DFT results

1. PbSnO3 (P4mm): DFT-PBEsol V/N 13.7 Å³ per atom; vs measured: PbSnO3 (Fd-3m): volume = 15.39 Å³/atom (diffraction)